Simulation summary

Formula	Space group	Case	Method	Remark	Result	observed
Ba8NBi4F	#12	-	LDA	-	formation enthalpy -1.3 eV atom⁻¹	-
tetragonal HfO2	-	-	GGA-PBE	-	B_0 177 GPa	HfO2 (PbCl2 type, Pnma): bulk modulus = 340 GPa
In2B2N3As	#8	using the In2B2N3P cell parameters	GGA-PBE	-	calculated VBM–CBM gap 0.0 eV	-
FeSbTe4	#10	shear strain of +1.8% between the [010] and [001] directions	LDA	-	DOS near E_F (about ±0.2 eV) 0.621 states/eV per atom	-
rock-salt GeSe	Fm-3m	-	GGA-PBE	-	V/N 23 Å3/atom	GeSe (Pnma): volume = 22.57 Å³/atom (diffraction)
CsCl-type TiRu	-	at 4.5 GPa	MACE-MPA-0 (machine-learned potential)	-	V/N 14 Å3/atom	TiRu (Pm-3m) at ambient pressure: volume = 14.42 Å³/atom (diffraction)
IrIn	#221	(001) plane strained biaxially by +3%	PET-OMat-S (machine-learned potential)	-	V/N 18 Å3/atom	-
L12 TiZn3	#221	-	WC	-	frequency of the lowest Γ-point optical mode (negative values denote imaginary frequencies) 176.6 cm-1	-
BiMnS3	C2/m	+0.75% biaxial strain in the (010) plane	rev-vdW-DF2	-	m_e* 0.59 m0	-
In4ISe2S	#8	-	MACE-MPA-0 (machine-learned potential)	-	V/N 32 Å3/atom	-
ZnMnSb2	#129	-	AM05	not the ground state	net magnetization 0.0 μ_B/atom	-
ZnSiN2	#160	-	vdW-DF-cx	-	calculated smallest valence-to-conduction band gap at the same k-point 0.709 eV	-